DFT results

Crystal  Symmetry  Functional  Remark  Enthalpy of formation [eV atom⁻¹]  observed
chalcopyrite magnesium germanium arsenide  -  r2SCAN+D3(BJ)-ATM  -  -0.4  -
Ti$_{3}$C$_{2}$P  #194  PET-MAD-S 1.6 (machine-learned potential)  -  -1.2  -
Heusler FeCo$_{2}$Ge  -  RPA@PBEsol  doubtful: it includes the strain energy of another functional's geometry  -0.2  formation enthalpy -46 kJ/mol (give or take 0.022, at 298 K, by direct synthesis calorimetry)
In$_{3}$AlSbAs$_{3}$  #38  LDA  -  -0.2  -
CaRhAlSi2  I-4m2  mBEEF  -  -0.7  -
Sc$_{2}$GaN$_{3}$  #11  PBEsol  -  -1.4  -
Au$_{3}$Cu  #25  HSE06  doubtful: it includes the strain energy of another functional's geometry  0.0  Au3Cu (phase not stated): formation enthalpy -16.1 kJ/mol (298 K)
LiTaO2  P63/mmc  PBEsol  -  -2.5  -
Mn$_{3}$W$_{3}$Si$_{2}$  #155  MS-PBEl  -  -0.1  -
WTa2Pt  P4/mmm  r2SCAN  -  -0.3  -
VMoF$_{6}$  #148  OFR2  doubtful: it includes the strain energy of another functional's geometry  -2.6  -
Zn2SeTe  I-42d  PBEsol+D3(BJ)  doubtful: it includes the strain energy of another functional's geometry  -0.3  -
Au2In2TeSe3  C2  LAK  doubtful: it includes the strain energy of another functional's geometry  -0.4  -
HfZn$_{3}$  #194  r2SCAN  -  -0.2  -
CsSrP  P4/nmm  PET-OMat-S+D3(BJ) (machine-learned potential)  -  -0.8  -
RuNiMgGa  #216  HSE06  -  -0.3  -
MgCd4Te5  I-4m2  PET-OMat-S (machine-learned potential)  -  -0.5  -
Ag4Cu  I4/mmm  PET-OMat-S (machine-learned potential)  -  0.0  -
RbTlS  #160  MACE-MPA-0 (machine-learned potential)  -  -0.7  -
MgZnAsI  R-3m  rVV10  -  -0.7  -
Ru$_{7}$Rh  #42  HSE06  doubtful: it includes the strain energy of another functional's geometry  0.0  -
MgLaCu2  Fm-3m  PBEsol  -  -0.1  -
Ti$_{3}$Pb  #194  MACE-MPA-0 (machine-learned potential)  -  -0.1  -
NbPt$_{2}$S$_{3}$Se$_{3}$  #156  r2SCAN+D3(BJ)  -  -0.6  -
HfTaS3Se  P3m1  rVV10  -  -1.3  -
YClBr$_{2}$  #12  r2SCAN  doubtful: it includes the strain energy of another functional's geometry  -2.4  -
CsKS  #166  PBEsol+D3(BJ)  -  -1.2  -
BaSr$_{3}$Li$_{4}$Sb$_{4}$  #12  r2SCAN+SOC  doubtful: it includes the strain energy of another functional's geometry  -1.1  -
TiWB  #63  r2SCAN+SOC  -  -0.6  -
CsICl$_{2}$ (cesium dichloroiodide)  #194  PET-OMat-S (machine-learned potential)  -  -1.3  CsICl2 (R-3m): formation enthalpy -511 kJ/mol (powder, reaction calorimetry with aqueous silver nitrate)
GaAl4Sb5  I-4m2  PBEsol  -  -0.1  -
Ti$_{3}$Te$_{2}$Se  #155  optB88-vdW  -  -0.8  -